Calculated properties

crystal & symmetry & method & remark & result & lab value \\
\hline
MgV4O8 & C2 & r2SCAN+U and HSE06 & - & high-frequency dielectric constant 4.70; ionic dielectric constant ε_ion 9.15; refractive index 2.17; n_max − n_min 0.101; below-bandgap Fresnel reflectance 0.136; electronic polarizability 19.2 Å³ per formula unit & - \\
Sr6Co3ScO12 & P1 & HSE06 & - & high-frequency dielectric constant 4.32; refractive index 2.08; n_max − n_min 0.253; below-bandgap Fresnel reflectance 0.123; electronic polarizability 35.4 Å³ per formula unit & - \\
BaSr3Sb2O & I4mm & HSE06 & - & high-frequency dielectric constant 7.15; refractive index 2.67; n_max − n_min 0.096; below-bandgap Fresnel reflectance 0.208; electronic polarizability 35.5 Å³ per formula unit & - \\
BaCaV2O7 & Pnma & r2SCAN & - & high-frequency dielectric constant 3.44; ionic dielectric constant ε_ion 9.23; refractive index 1.86; n_max − n_min 0.051; below-bandgap Fresnel reflectance 0.090; electronic polarizability 17.8 Å³ per formula unit & - \\
V4Co5As5 & I-4 & r2SCAN & - & high-frequency dielectric constant 22.8; ionic dielectric constant ε_ion 10.7; refractive index 4.77; n_max − n_min 0.018; below-bandgap Fresnel reflectance 0.427; electronic polarizability 42.0 Å³ per formula unit & - \\
Ba2CuSi2O7 & C2/c & r2SCAN and HSE06 & has imaginary modes & high-frequency dielectric constant 2.98; ionic dielectric constant ε_ion 6.96; refractive index 1.73; n_max − n_min 0.051; below-bandgap Fresnel reflectance 0.071; electronic polarizability 17.1 Å³ per formula unit & - \\
Cu3VTe3Se & R3m & r2SCAN & - & high-frequency dielectric constant 9.57; ionic dielectric constant ε_ion 0.64; refractive index 3.09; n_max − n_min 0.092; below-bandgap Fresnel reflectance 0.262; electronic polarizability 35.0 Å³ per formula unit & - \\
Bi2InO4F & C2/m & r2SCAN & - & high-frequency dielectric constant 5.36; ionic dielectric constant ε_ion 31.8; refractive index 2.32; n_max − n_min 0.148; below-bandgap Fresnel reflectance 0.158; electronic polarizability 15.9 Å³ per formula unit & - \\
PbMn(SO4)2 & P43212 & r2SCAN+U and HSE06 & - & high-frequency dielectric constant 2.99; ionic dielectric constant ε_ion 9.99; refractive index 1.73; n_max − n_min 0.013; below-bandgap Fresnel reflectance 0.071; electronic polarizability 15.1 Å³ per formula unit & - \\
ZnGaON & Pca21 & r2SCAN & - & high-frequency dielectric constant 4.84; ionic dielectric constant ε_ion 4.86; refractive index 2.20; n_max − n_min 0.061; below-bandgap Fresnel reflectance 0.141; electronic polarizability 6.22 Å³ per formula unit & - \\
RhTaO4 & I41md & r2SCAN & - & high-frequency dielectric constant 7.58; ionic dielectric constant ε_ion 17.6; refractive index 2.75; n_max − n_min 0.079; below-bandgap Fresnel reflectance 0.218; electronic polarizability 11.0 Å³ per formula unit & - \\
RbVP2S7 & C2 & HSE06 & - & high-frequency dielectric constant 4.81; refractive index 2.19; n_max − n_min 0.439; below-bandgap Fresnel reflectance 0.140; electronic polarizability 35.0 Å³ per formula unit & - \\
strontium scandate (SrSc2O4) & Fd-3m & HSE06 & - & high-frequency dielectric constant 3.56; refractive index 1.89; n_max − n_min 0.000; below-bandgap Fresnel reflectance 0.094; electronic polarizability 10.9 Å³ per formula unit & - \\
GaV3O8 & Cm & PBEsol+U & has imaginary modes & high-frequency dielectric constant 8.45; refractive index 2.91; n_max − n_min 0.443; below-bandgap Fresnel reflectance 0.238; electronic polarizability 23.2 Å³ per formula unit; highest infrared-active longitudinal optical mode frequency 969 cm-1 & - \\
Ba4P2O & I4mm & r2SCAN and r2SCAN+rVV10 & - & high-frequency dielectric constant 7.32; refractive index 2.71; n_max − n_min 0.045; below-bandgap Fresnel reflectance 0.212; electronic polarizability 35.5 Å³ per formula unit; highest infrared-active longitudinal optical mode frequency 324 cm-1 & - \\
Ag2Zn(CO3)2 & R-3 & HSE06 & - & high-frequency dielectric constant 3.37; refractive index 1.84; n_max − n_min 0.219; below-bandgap Fresnel reflectance 0.087; electronic polarizability 12.9 Å³ per formula unit & - \\
RbLuS2 & R-3m & HSE06 & - & high-frequency dielectric constant 4.41; refractive index 2.10; n_max − n_min 0.181; below-bandgap Fresnel reflectance 0.126; electronic polarizability 13.0 Å³ per formula unit & - \\
SrTi(BO3)2 & R-3 & r2SCAN & - & high-frequency dielectric constant 3.72; ionic dielectric constant ε_ion 10.9; refractive index 1.93; n_max − n_min 0.229; below-bandgap Fresnel reflectance 0.101; electronic polarizability 12.8 Å³ per formula unit & - \\
stannic selenide (SnSe2) & Fd-3m & HSE06 & - & high-frequency dielectric constant 8.12; refractive index 2.85; n_max − n_min 0.000; below-bandgap Fresnel reflectance 0.231; electronic polarizability 13.4 Å³ per formula unit & SnSe2 (CdI2 type, P-3m1): size of the birefringence 0.38 (single crystal, at 1000 nm); SnSe2 (P-3m1): electronic permittivity 9.4 (along c), refractive index 3.26 (at 589 nm, middle principal value) \\
BiHP4O12 & P-1 & r2SCAN & - & high-frequency dielectric constant 2.83; ionic dielectric constant ε_ion 5.41; refractive index 1.68; n_max − n_min 0.044; below-bandgap Fresnel reflectance 0.065; electronic polarizability 20.8 Å³ per formula unit & - \\
ScGa7N8 & Cm & HSE06 & - & high-frequency dielectric constant 5.28; refractive index 2.30; n_max − n_min 0.027; below-bandgap Fresnel reflectance 0.155; electronic polarizability 26.4 Å³ per formula unit & - \\
SrBi2Ta2O9 & Aea2 & r2SCAN & has imaginary modes & high-frequency dielectric constant 5.11; refractive index 2.26; n_max − n_min 0.034; below-bandgap Fresnel reflectance 0.149; electronic polarizability 26.9 Å³ per formula unit; highest infrared-active longitudinal optical mode frequency 937 cm-1 & SrBi2Ta2O9 (Cmc21): electronic permittivity 5.3, refractive index 2.25 (film, at 1064 nm) \\
MgCrN2 & P63/mmc & HSE06 & - & high-frequency dielectric constant 16.6; refractive index 4.07; n_max − n_min 1.980; below-bandgap Fresnel reflectance 0.367; electronic polarizability 6.94 Å³ per formula unit & - \\
LaInWO6 & P-31c & HSE06 & - & high-frequency dielectric constant 4.17; refractive index 2.04; n_max − n_min 0.156; below-bandgap Fresnel reflectance 0.117; electronic polarizability 15.8 Å³ per formula unit & - \\
dicalcium diborate (Ca2B2O5) & P21/c & HSE06 & - & high-frequency dielectric constant 2.70; refractive index 1.64; n_max − n_min 0.094; below-bandgap Fresnel reflectance 0.059; electronic polarizability 9.20 Å³ per formula unit & - \\
BaNb2O3(PO4)2 & R-3c & r2SCAN & - & high-frequency dielectric constant 3.80; ionic dielectric constant ε_ion 21.7; refractive index 1.95; n_max − n_min 0.093; below-bandgap Fresnel reflectance 0.104; electronic polarizability 25.5 Å³ per formula unit & - \\
AgCuCdSiSe4 & I-4 & HSE06 & - & high-frequency dielectric constant 6.93; refractive index 2.63; n_max − n_min 0.009; below-bandgap Fresnel reflectance 0.202; electronic polarizability 30.4 Å³ per formula unit & - \\
shandite-type Co3InSnS2 & - & HSE06 & - & high-frequency dielectric constant 20.1; refractive index 4.49; n_max − n_min 1.064; below-bandgap Fresnel reflectance 0.404; electronic polarizability 22.2 Å³ per formula unit & - \\
ZnGa2Te2S2 & P1 & HSE06 & - & high-frequency dielectric constant 6.99; refractive index 2.64; n_max − n_min 0.161; below-bandgap Fresnel reflectance 0.203; electronic polarizability 28.1 Å³ per formula unit & - \\
C2A (Ca2Al2O5) & Fmmm & HSE06 & - & high-frequency dielectric constant 3.09; refractive index 1.76; n_max − n_min 0.022; below-bandgap Fresnel reflectance 0.075; electronic polarizability 10.0 Å³ per formula unit & - \\
Sr2ZnS3 & Pnma & HSE06 & - & high-frequency dielectric constant 4.72; refractive index 2.17; n_max − n_min 0.031; below-bandgap Fresnel reflectance 0.137; electronic polarizability 18.8 Å³ per formula unit & - \\
BOYS (Sr3Y(BO3)3) & R-3 & r2SCAN & - & high-frequency dielectric constant 3.03; ionic dielectric constant ε_ion 8.21; refractive index 1.74; n_max − n_min 0.028; below-bandgap Fresnel reflectance 0.073; electronic polarizability 20.0 Å³ per formula unit & - \\